Calculated properties

Task: estimate the DFT-HSE06 result for half-Heusler SnAuSc (F$\bar{4}$3m) (under an applied pressure of 8 GPa).
Answer: mean atomic volume 21.0 Å³ per atom
Measurements on SnAuSc (F-43m) at ambient pressure find a volume of 22.04 Å³/atom (diffraction).

Task: estimate the DFT-PBEsol result for B19 PtV (uniaxial [001] strain of +3%).
Answer: mean atomic volume 14.0 Å³ per atom
In experiments on unstrained PtV (P4/mmm), the volume is 14.08 Å³/atom (diffraction).

Q: What does rVV10 give for Ga$_2$In$_2$S$_3$Se (R3m) (biaxially strained by +2% in the (0001) plane)?
A: The mean atomic volume is 26.4 Å³ per atom.

Q: What does rSCAN give for Cu$_4$YMg (F$\bar{4}$3m)?
A: The mean atomic volume is 15.4 Å³ per atom.

Q: What does DFT-r2SCAN give for SnPb$_2$MgS$_4$ (C2/m) (under an applied pressure of 3 GPa)?
A: The mean atomic volume is 22.9 Å³ per atom.

Task: estimate the DFT-HSE06 result for Pt$_2$NbCd (P4/mmm).
Answer: mean atomic volume 16.5 Å³ per atom

Task: estimate the vdW-DF2 result for In (I4/mmm) (+0.8% uniaxial strain along [110]).
Answer: mean atomic volume 34.4 Å³ per atom
In the lab, unstrained In (I4/mmm) shows a volume of 26.02 Å³/atom (diffraction).

Task: estimate the DFT-r2SCAN result for InAu$_2$O$_4$ (I4$_1$/a).
Answer: mean atomic volume 12.4 Å³ per atom

Q: What does optB88-vdW give for La2AgSi3 (P-6m2)?
A: The mean atomic volume is 23.2 Å³ per atom.

Q: What does DFT-HSE06 give for ZrCu$_2$Te$_3$ (C2/m) (under an applied pressure of 8 GPa)?
A: The mean atomic volume is 22.3 Å³ per atom.

Task: estimate the DFT-r2SCAN result for delafossite cuprous ferrite.
Answer: mean atomic volume 11.3 Å³ per atom
Experimentally, it has a volume of 11.41 Å³/atom (diffraction).

Task: estimate the PET-MAD-S 1.6 (machine-learned potential) result for VZrTi$_2$Ge$_2$ (P$\bar{4}$m2).
Answer: mean atomic volume 16.8 Å³ per atom

Task: estimate the HISS result for Ga$_4$InAs$_2$Sb$_3$ (R3m).
Answer: mean atomic volume 27.0 Å³ per atom

Q: What does DFT (LDA) give for chalcopyrite-type zinc germanium phosphide (biaxially strained by +0.5% in the (110) plane)?
A: The mean atomic volume is 19.3 Å³ per atom.
In experiments on unstrained ZnGeP2 (I-42d), the volume is 20.05 Å³/atom (diffraction).

Q: What does PBEsol+D3(BJ)-ATM+SOC give for IrSF (P3m1) (at 6 GPa)?
A: The mean atomic volume is 13.5 Å³ per atom.

Q: What does PET-OMat-S (machine-learned potential) give for Cu$_6$MoTi (P4/mmm)?
A: The mean atomic volume is 13.2 Å³ per atom.

Task: estimate the r2SCAN+rVV10 result for full-Heusler AlCo$_2$Mn.
Answer: mean atomic volume 11.2 Å³ per atom

Task: estimate the DFT-r2SCAN result for Sc2HfO2 (Immm).
Answer: mean atomic volume 13.6 Å³ per atom

Task: estimate the PET-OMat-S (machine-learned potential) result for stannite SnCdAg$_2$Se$_4$ (biaxially strained by +3% in the (110) plane).
Answer: mean atomic volume 29.9 Å³ per atom

Task: estimate the HISS result for Ba$_2$N$_2$H (C2/c).
Answer: mean atomic volume 20.7 Å³ per atom

Task: estimate the EAM (force field) result for Al$_5$Ag (Pmmm).
Answer: mean atomic volume 16.7 Å³ per atom

Task: estimate the DFT-r2SCAN result for BiLu$_2$SbO$_6$ (R3) (biaxially strained by +0.5% in the (0001) plane) (remark: doubtful).
Answer: mean atomic volume 16.9 Å³ per atom

Q: What does r2SCAN+D3(BJ)-ATM give for Li6OTe2 (P-3m1)?
A: The mean atomic volume is 16.1 Å³ per atom.

Task: estimate the MACE-MPA-0 (machine-learned potential) result for Tl2Ag2SeTe (P-6m2).
Answer: mean atomic volume 29.8 Å³ per atom

Task: estimate the HSE12+SOC result for Nb$_4$N$_2$SnS (P$\bar{6}$m2).
Answer: mean atomic volume 14.5 Å³ per atom

Task: estimate the DFT-PBEsol result for orthorhombic lanthanum scandate.
Answer: mean atomic volume 13.1 Å³ per atom
When it is measured, the volume is 13.31 Å³/atom (diffraction).

Task: estimate the vdW-DF3-opt2 result for tetradymite-type Sb$_2$SeTe$_2$.
Answer: mean atomic volume 30.8 Å³ per atom
Measurements on it find a volume of 30.32 Å³/atom (302 K, diffraction).

Q: What does r2SCAN+SOC give for ordered Hg$_{0.5}$Zn$_{0.5}$Se (Pmc2$_1$)?
A: The mean atomic volume is 25.8 Å³ per atom.

Task: estimate the DFT-PBEsol result for titanium(III) sulfide (C2/m).
Answer: mean atomic volume 16.6 Å³ per atom

Task: estimate the r2SCAN+rVV10 result for Ni$_2$W (Immm) (biaxially strained by -2% in the (001) plane).
Answer: mean atomic volume 11.7 Å³ per atom

Task: estimate the rigid-ion Morse (force field) result for zinc aluminate spinel (Fd$\bar{3}$m) (uniaxial [111] strain of -1.5%).
Answer: mean atomic volume 9.3 Å³ per atom
Experiment gives unstrained ZnAl2O4 (Fd-3m) a volume of 9.44 Å³/atom (diffraction).

Q: What does r2SCAN+rVV10 give for In$_2$Ni (Fm$\bar{3}$m) (biaxially strained by +1% in the (001) plane)?
A: The mean atomic volume is 19.5 Å³ per atom.